Simulation summary

At the hybrid DFT (HSE06) level, rhombohedral CoNa3K3F8 [No. 166] shows a max. abs. magnetic moment per Co atom (within atomic spheres) of 2.67 μ_B. At the hybrid DFT (HSE06) level, triclinic HgAgLi2F8 [No. 2] shows a max. abs. magnetic moment per Hg atom (within atomic spheres) of 0.35 μ_B and a max. abs. magnetic moment per F atom (within atomic spheres) of 0.16 μ_B. According to hybrid DFT (HSE06), orthorhombic VNiRb2S4 [No. 70] has a max. abs. magnetic moment per Ni atom (within atomic spheres) of 0.93 μ_B and a max. abs. magnetic moment per V atom (within atomic spheres) of 0.17 μ_B. At the hybrid DFT (HSE06) level, orthorhombic InCa7N4 [No. 55] shows a max. abs. magnetic moment per In atom (within atomic spheres) of 0.30 μ_B. At the hybrid DFT (HSE06) level, monoclinic MoPaO5 [No. 15] shows a max. abs. magnetic moment per Mo atom (within atomic spheres) of 0.49 μ_B. At the hybrid DFT (HSE06) level, monoclinic VScMgO4 [No. 12] shows a max. abs. magnetic moment per V atom (within atomic spheres) of 1.56 μ_B. According to hybrid DFT (HSE06), hexagonal SnTiSe2 [No. 187] has a max. abs. magnetic moment per Ti atom (within atomic spheres) of 0.56 μ_B. At the hybrid DFT (HSE06) level, triclinic FeHgHF6 [No. 1] shows a max. abs. magnetic moment per Fe atom (within atomic spheres) of 4.04 μ_B and a max. abs. magnetic moment per F atom (within atomic spheres) of 0.12 μ_B. According to hybrid DFT (HSE06), Mg2V4O9 [C2/c] has a max. abs. magnetic moment per V atom (within atomic spheres) of 1.40 μ_B. According to hybrid DFT (HSE06), triclinic CoCr3P6O24 [No. 1] has a max. abs. magnetic moment per Co atom (within atomic spheres) of 3.04 μ_B, a max. abs. magnetic moment per Cr atom (within atomic spheres) of 1.68 μ_B and a max. abs. magnetic moment per O atom (within atomic spheres) of 0.22 μ_B. According to hybrid DFT (HSE06), trigonal VInCaCl6 [No. 149] has a max. abs. magnetic moment per V atom (within atomic spheres) of 1.76 μ_B. According to hybrid DFT (HSE06), monoclinic Cr2SrF6 [No. 12] has a max. abs. magnetic moment per Cr atom (within atomic spheres) of 3.10 μ_B. According to hybrid DFT (HSE06), monoclinic Mo2Dy5O12 [No. 5] (remark: 4f moments left out) has a max. abs. magnetic moment per Mo atom (within atomic spheres) of 0.51 μ_B. According to hybrid DFT (HSE06), BaCaFe4O7 [Cc] has a max. abs. magnetic moment per Fe atom (within atomic spheres) of 3.74 μ_B and a max. abs. magnetic moment per O atom (within atomic spheres) of 0.26 μ_B. At the hybrid DFT (HSE06) level, triclinic V2OF5 [No. 1] shows a max. abs. magnetic moment per V atom (within atomic spheres) of 1.49 μ_B and a max. abs. magnetic moment per O atom (within atomic spheres) of 0.17 μ_B. At the hybrid DFT (HSE06) level, tetragonal FeSb2O4 [No. 84] shows a max. abs. magnetic moment per Fe atom (within atomic spheres) of 3.44 μ_B. Experimentally, FeSb2O4 (P42/mbc) has an ordered moment of 3.8 μB (for Fe, 4.2 K, neutron powder diffraction). At the hybrid DFT (HSE06) level, triclinic (NH4)2Cu2P6O18·8H2O [No. 2] shows a max. abs. magnetic moment per Cu atom (within atomic spheres) of 0.81 μ_B. At the hybrid DFT (HSE06) level, Ba4CoTaO8 [Cmmm] shows a max. abs. magnetic moment per Co atom (within atomic spheres) of 3.04 μ_B and a max. abs. magnetic moment per O atom (within atomic spheres) of 0.23 μ_B. According to hybrid DFT (HSE06), cubic Rh3Ba2O9 [No. 197] has a max. abs. magnetic moment per Rh atom (within atomic spheres) of 0.72 μ_B and a max. abs. magnetic moment per O atom (within atomic spheres) of 0.34 μ_B. According to hybrid DFT (HSE06), monoclinic VBaF5 [No. 15] has a max. abs. magnetic moment per V atom (within atomic spheres) of 1.51 μ_B. According to hybrid DFT (HSE06), Na4Mn2(P2O7)F6 [P2/c] has a max. abs. magnetic moment per Mn atom (within atomic spheres) of 3.28 μ_B. According to hybrid DFT (HSE06), helvine (Mn4Be3Si3O12S) has a max. abs. magnetic moment per Mn atom (within atomic spheres) of 4.12 μ_B. At the hybrid DFT (HSE06) level, tetragonal V2PaInO8 [No. 82] shows a max. abs. magnetic moment per V atom (within atomic spheres) of 0.74 μ_B. At the hybrid DFT (HSE06) level, V(PO4)Cl [C2/c] shows a max. abs. magnetic moment per V atom (within atomic spheres) of 0.79 μ_B. At the hybrid DFT (HSE06) level, rhombohedral Sn2MnZnO6 [No. 146] shows a max. abs. magnetic moment per Mn atom (within atomic spheres) of 4.21 μ_B. According to hybrid DFT (HSE06), tetragonal Cr2Ra2KF11 [No. 139] has a max. abs. magnetic moment per Cr atom (within atomic spheres) of 2.40 μ_B. At the hybrid DFT (HSE06) level, monoclinic NiLiO2 [No. 14] shows a max. abs. magnetic moment per Ni atom (within atomic spheres) of 0.90 μ_B and a max. abs. magnetic moment per O atom (within atomic spheres) of 0.12 μ_B. At the hybrid DFT (HSE06) level, Cu6GaO8Br [Fm-3m] shows a max. abs. magnetic moment per Cu atom (within atomic spheres) of 0.71 μ_B and a max. abs. magnetic moment per O atom (within atomic spheres) of 0.11 μ_B. At the hybrid DFT (HSE06) level, Ni3Mn2Sb(PO4)6 [P1] shows a max. abs. magnetic moment per Mn atom (within atomic spheres) of 3.54 μ_B, a max. abs. magnetic moment per Ni atom (within atomic spheres) of 1.72 μ_B and a max. abs. magnetic moment per O atom (within atomic spheres) of 0.11 μ_B. At the hybrid DFT (HSE06) level, monoclinic VTl2I4Br2 [No. 12] shows a max. abs. magnetic moment per V atom (within atomic spheres) of 1.12 μ_B. At the hybrid DFT (HSE06) level, orthorhombic ScNiLa2Se5 [No. 36] shows a max. abs. magnetic moment per Ni atom (within atomic spheres) of 0.91 μ_B. According to hybrid DFT (HSE06), tetragonal Ta2Ba3N5F2 [No. 139] has a max. abs. magnetic moment per N atom (within atomic spheres) of 0.18 μ_B.